Simulation summary

At the PET-OMAD-S (machine-learned potential) level, monoclinic Ga₂Al₃B₃N₈ in Pm shows a shear modulus (Hill average) of 140.1 GPa, a Young's modulus (Hill average) of 350.7 GPa, a Poisson's ratio (Hill average) of 0.252, a Vickers hardness (empirical estimate) of 21.15 GPa, a longitudinal speed of sound in a polycrystal of 9.929 km/s and a transverse speed of sound in a polycrystal of 5.718 km/s. At the DFT-LDA level, gallium at the silicon position in monoclinic ordered TiSi₀.₅Ge₀.₅ in C2/m (1 in 7) shows a density of states within about 0.4 eV of the Fermi level of 0.651 states/eV per atom. According to r2SCAN meta-GGA, bromine at the selenium position in pyrite-type OsSe₂ (1 in 16) has a density of states within about 0.4 eV of the Fermi level of 0.099 states/eV per atom. According to DFT (PBEsol), the (100) surface of Al5As4Sb in I-4m2 (6.1 Å film) has a surface energy of 0.80 J/m2. According to DFT (PBE), monoclinic ordered Zr₀.₅Ti₀.₅O₂ (001) in P2₁ (10.3 Å film) has an electron affinity of 1.65 eV. At the rSCAN level, antifluorite Na₂Te (111) (8.4 Å film) shows a computed band gap of 2.67 eV. At the DFT (PBEsol) level, iodine at the sulfur position (site 1 of 3) in monoclinic ordered InSe₀.₂₅S₀.₇₅ in Pm (1 in 12) shows a lattice constant a of 4.311 Å, a lattice constant b of 4.032 Å, a lattice constant c of 11.02 Å, a mean distance from the doped site to its 3 nearest neighbours of 3.027 Å and a change in volume per atom of 0.646 %. According to r2SCAN meta-GGA, Sr2HfTiO6 in I4/m has a volume of 12.8 Å³/atom. According to r2SCAN meta-GGA, MnP-type CrP (100) (10.6 Å film) (remark: doubtful: it includes the strain energy of another functional's geometry) has a surface energy of 2.72 J/m2. According to GFN1-xTB (tight binding), tetragonal ordered Si₀.₇₅Ge₀.₂₅ in P4̄m2 has a volume of 22.6 Å³/atom. According to DFT (PBEsol), phosphorus at the silicon position in B2 RuSi (1 in 16) has a lattice constant a of 2.911 Å, a mean distance from the doped site to its 8 nearest neighbours of 2.509 Å and a change in volume per atom of -0.059 %. At the PBE+D4 level, rhombohedral Al₂CS (112̄0) in R3̄m (9.6 Å film) (remark: doubtful: it includes the strain energy of another functional's geometry) shows a surface energy of 1.90 J/m2. At the DFT-LDA level, a neutral gallium vacancy in zinc-blende GaAs in F4̄3m (32-atom cell) (remark: doubtful: the moment doesn't fit the electron count, so bands are partly filled on this k-mesh) shows a net spin moment of the cell of 1.616 μB and a largest spin moment on one atom of 0.189 μB. At the r2SCAN meta-GGA level, a (010) film of LaYO3 (about 8 Å thick (on the ordered crystal's own axes), with Sc for the outermost La) shows an electron affinity of 1.78 eV. According to r²SCAN+SOC, P substituting for C in TaNbC in C2/m (under +1.5% of biaxial strain in the (11-20) plane, 1 in 8) (remark: doubtful: it includes the strain energy of another functional's geometry) has a substitution energy of 1.47 eV. According to DFT-LDA, the (10-10) surface of wurtzite ZnO in P63mc (8.4 Å film) has an electron affinity of 5.19 eV. Experiment gives it an electron affinity of 4.6 eV ((10-10) face).